First-principles data

tetragonal ZnMnAl4Se8 [P-4] by HSE06 hybrid DFT => calculated least direct gap 3.25 eV
RbTmW2O8 [P-3m1] by HSE06 hybrid DFT (remark: 4f levels left out) => calculated least direct gap 6.38 eV, calculated band gap with spin-orbit coupling 6.17 eV
monoclinic LaPO [P21/m] by HSE06 hybrid DFT => calculated least direct gap 0.84 eV
monoclinic Ca2LaRuO6 [Pc] by HSE06 hybrid DFT => calculated least direct gap 2.89 eV
cubic SrSm2O4 [Fd-3m] by HSE06 hybrid DFT (remark: 4f levels left out) => calculated least direct gap 5.19 eV, calculated band gap with spin-orbit coupling 5.06 eV
hexagonal KSnSb [P63mc] by HSE06 hybrid DFT => calculated least direct gap 0.78 eV, calculated band gap with spin-orbit coupling 0.64 eV; vs expt.: optical gap 0.54 eV (from a Tauc plot for an indirect gap, at an unstated temperature, by diffuse reflectance)
orthorhombic ScAlN2 [Pna21] by HSE06 hybrid DFT => calculated least direct gap 4.32 eV, density 3.44 g/cm³, energy above competing phases 176 meV/atom
rhombohedral Mg2TeSe [R3m] by HSE06+D3 => calculated least direct gap 2.75 eV, density 3.73 g/cm³, energy above competing phases 104 meV/atom
tetragonal Li4TiS4 [I-42m] by HSE06 hybrid DFT => calculated least direct gap 3.94 eV
CaFe2O4-type CaGa2O4 by HSE06 hybrid DFT => calculated least direct gap 5.26 eV
BaNdGaO4 [P212121] by HSEsol (remark: 4f levels left out) => calculated least direct gap 5.50 eV, calculated band gap with spin-orbit coupling 5.44 eV
rhombohedral CaGa2I6 [R-3] by HSE06 hybrid DFT => calculated least direct gap 3.14 eV